Computed values

## TbTiTaO₆ [Pna2₁, no. 33]
HSE06 results
remark: 4f levels left out
theoretical direct gap E_g^dir: 4.89 eV
theoretical band gap including spin-orbit coupling: 4.87 eV

## YB₄ [P4/mbm, no. 127]
r²SCAN results
bulk modulus: 184 GPa
measured: bulk modulus = 185 GPa (powder, high-pressure X-ray diffraction)

## V32C15N [C2], no spin
r²SCAN results
E_form: -0.60 eV per atom

## Fe₃Zn₅ [Cmmm, no. 65]
r²SCAN results
E_form: -0.01 eV per atom

## MgTi₄Co₅ [R-3m, no. 166]
r2SCAN+rVV10 results
largest local moment: 1.32 μB
saturation magnetic polarisation J_s: 0.27 T
absolute DOS spin polarization at E_F: 91 %
energy change from FM to the most stable non-FM ordering: 57 meV per magnetic atom

## Zr₄SiC₃ [P6₃/mmc, no. 194], Pᵢ defect
r²SCAN results
remark: with one Si atom pushed out of its site
ΔV on adding one P atom: 4.7 Å3

## Lu₃AlO₆ [R-3, no. 148]
G0W0 with the Bethe-Salpeter equation (from r2SCAN) results
remark: estimated for the indirect exciton, with the direct one at 6.41 eV
theoretical G0W0+BSE optical gap: 6.23 eV

## Zr₃Ru₄In(11-26) [R-3m, no. 166]
r²SCAN results
surface energy per unit area: 2.37 J/m^2

## monoclinic UFeGe
r²SCAN results
remark: the magnetic order is undecided
net spin moment: 0.00 Bohr magnetons per atom

## rock-salt NbC [Fm-3m, no. 225]
r2SCAN, Reuss's bound at 300 K results
r2SCAN Reuss-averaged bulk modulus at room temperature: 300.8 GPa
measured: bulk modulus = 300 GPa (ultrasonic)

## Ni₃TeSe [P2₁/m, no. 11]
r2SCAN+rVV10 results
bulk modulus: 95 GPa

## Sr₇Sn₃O₂(010) [Cmmm, no. 65]
r²SCAN results
remark: on (010), next to Sn and Sr
r2SCAN N₂* dissociation barrier: 1.61 eV
energy barrier for dissociating gaseous N₂ on the surface (r²SCAN): 1.41 eV
r2SCAN dissociative adsorption energy of N₂ (adjacent fragments): 0.29 eV
N₂ dissociation TS energy (r2SCAN): 1.408 eV

## Nb2S [C2/m]
r²SCAN results
V/N: 17.7 Å^3/atom

## AgMg2GaTe4 [I-42m]
r2SCAN+rVV10 results
calculated density: 4.81 g/cm³
signed distance to the hull of all other phases (positive above): 15 meV/atom
E_coh per atom: 3.13 eV per atom

## pyrochlore Tb₂Ti₂O₇
r²SCAN results
V/N: 11.8 Å^3/atom

## ordered In₀.₈₇₅Al₀.₁₂₅Sb [F-43m, no. 216]
HSE06+D3 results
theoretical bandgap: 0.85 eV

## Na2MnO3 [C2/m]
r2SCAN+rVV10 results
V/N: 10.1 Å^3/atom

## Sr4Zr3TiO12 [P-1]
r2SCAN+rVV10 results
net spin moment: 0.00 Bohr magnetons per atom

## YbAu₃(012) [Pmmn, no. 59]
r2SCAN+rVV10 results
work function Φ: 4.65 eV

## chalcopyrite ZnSiP₂, Al_Zn defect
a hydrogen-like model (on r2SCAN's band mass) results
remark: a hydrogen-like estimate
position of the defect's donor level below E_CBM: 0.04 eV
energy separation between the deepest defect level and the nearest band edge: 0.04 eV

## Sc₃SnN₂ [P6₃/mmc, no. 194]
r2SCAN+rVV10 results
theoretical bandgap: 0.00 eV

## YPd₆Hg₅ [Cmmm, no. 65]
r²SCAN results
E_form: -0.39 eV per atom

## La₂TeI₂ [R-3m, no. 166]
r2SCAN+D4 results
modulus of elasticity in shear: 8 GPa
E-modulus: 22 GPa

## IrAl₅(110) [I4/mcm, no. 140]
r²SCAN results
work function Φ: 4.36 eV

## Sc₃Os₂Tl [P4/mmm, no. 123]
r²SCAN results
remark: with most of the surface rearranged
equilibrium crystal shape (ECS) elongation: 1
flatness of the minimum-surface-energy crystal shape: 1.533
area fraction of the dominant facet family in the Wulff shape: 40 %
mean specific surface energy of the Wulff polyhedron: 1.48 J/m^2
energy of formation for a particle 5 nanometres in size: -0.235 eV per atom
particle sphericity from the Wulff construction: 0.90

## LiMgBO₃ [C2/c, no. 15]
r²SCAN results
V/N: 9.4 Å^3/atom

## AuAs2 [C2/c]
r²SCAN results
V/N: 21.9 Å^3/atom

## LuMnSn₂ [P2₁/m, no. 11]
r²SCAN results
bulk modulus: 60 GPa

## Li2SrRh [Pmmn]
the RPA on formation and cohesion (on r2SCAN's orbitals) results
RPA energy of formation ΔE_f: -0.10 eV per atom
cohesive energy E_coh from ACFDT-RPA: 2.61 eV per atom

## InGaTe₃ [Cc, no. 9]
HSE06+D3 results
E_form: -0.37 eV per atom

## HfZn₈Si₇Sb₁₆(102) [I-4, no. 82]
r²SCAN results
remark: may be polar
surface energy per unit area: 0.68 J/m^2

## ZrCuGe(210) [Pnma, no. 62]
r²SCAN results
adsorption energy of the undissociated H₂ molecule with the r²SCAN meta-GGA: -0.37 eV